Computed values

r2SCAN+D4 run on Cr2 O4 Si1 in Fddd finished: length of lattice vector a = 5.676 angstrom, b lattice parameter = 9.532 angstrom, c-axis length = 11.095 angstrom [experiment: a = 5.701, b = 9.585, c = 11.165 Å (diffraction, on the paper's own axes)]